Task: estimate the GGA-PBEsol result for the neutral point defect V_{Al} in monoclinic AlCuAg2 (P2/m, #10) (32-atom supercell).
Answer: density of states within about 0.4 eV of the Fermi level 0.290 states/eV per atom

Q: What does DD-PBE0 give for the point defect Cu_{Si} in eulytine (Bi4Si3O12) (site fraction 1/6)?
A: The computed widest gap near the Fermi level is 3.091 eV, the computed gap between filled and empty levels is 0.000 eV, the net spin moment of the cell is 1 μB and the largest spin moment on one atom is 0.104 μB.
As measured, undoped Bi4Si3O12 (I-43d) has an optical gap of 4.35 eV (single crystal, transmission cut-off wavelength).

Q: What does HSE give for cubic SnCuPdSc (F-43m, #216)?
A: The density of states within about 0.2 eV of the Fermi level is 0.260 states/eV per atom and the mean Fermi velocity is 6.394 10⁵ m/s.

Task: estimate the r²SCAN result for the (110) surface of YNb2Ru3 (P4/mmm) (6.7 Å film).
Answer: density of states within about 0.2 eV of the Fermi level 0.843 states/eV per atom